| Formula | Symmetry | System | Method | Remark | Top optical phonon [cm⁻¹] | expt. |
|---|---|---|---|---|---|---|
| Sc2S3 | P21/m | - | PBEsol | without LO-TO splitting | 379 | - |
| Pb2ZnO3 | Immm | - | r2SCAN | without LO-TO splitting | 507 | - |
| BaPdSiGe2 | I4mm | - | HSE06 | without LO-TO splitting | 276 | - |
| CaSnTe2 | P4/mmm | - | r2SCAN | without LO-TO splitting | 167 | - |
| Pt4Au | I4/m | - | PBEsol | without LO-TO splitting | 170 | - |
| CdLaY | Cmcm | - | PET-MAD-S 1.6 (machine-learned potential) | without LO-TO splitting | 130 | - |
| magnesium aluminium oxide spinel | - | - | r2SCAN | without LO-TO splitting | 770 | highest zone-centre phonon = 768 cm⁻¹ (cubic spinel, single crystal, confocal Raman) |
| KCoO2 | P4/nmm | +2% biaxial strain in the (001) plane, other dimensions held | r2SCAN | not the ground state; without LO-TO splitting | 773 | - |